PW91 gives palladium monosilicide in Pmmn (8 GPa) a calculated band gap Eg of 0.00 eV. As measured, PdSi (B31, Pnma) at ambient pressure has a band gap of 0 eV (a metal, no gap).
rev-vdW-DF2 gives In2VPO8 in Amm2 (+3.6% biaxial strain in the (001) plane, other dimensions held) a calculated band gap Eg of 2.21 eV.
GW (G0W0 from PBE) gives Ga₂Al₂N₃P in Pm a calculated band gap Eg of 1.47 eV.
HSE06@PBE gives AlIn₃N₄ in Cm a calculated band gap Eg of 1.35 eV.
PBE+D3(BJ) predicts that Hg₅S₃Se₂ in R3m has a calculated band gap Eg of 0.00 eV.
PBE predicts that ZrWSiN in R3m (20 GPa) has a calculated band gap Eg of 0.00 eV.
HSEsol predicts that Ge₃Si in P6₃mc ((0001) in-plane biaxial strain of -2.4%) has a calculated band gap Eg of 0.66 eV.
HSE06 gives AlTaO4 in Pc a calculated band gap Eg of 4.93 eV.
vdW-DF-cx gives Ca₂SrP₂O₈ in R-3m (+1.2% strain applied along the [0001] axis) a calculated band gap Eg of 5.47 eV.
r²SCAN+rVV10 gives L11 NiCu (1.5 GPa) a calculated band gap Eg of 0.00 eV.
PBE0@PBE gives La₃AlO₆ in P3m1 a calculated band gap Eg of 4.71 eV.
revPBE gives Pb₂SSe in Amm2 a calculated band gap Eg of 0.84 eV. Experiment gives PbS0.5Se0.5 (alloy, Fm-3m) a band gap of 0.33 eV (300 K).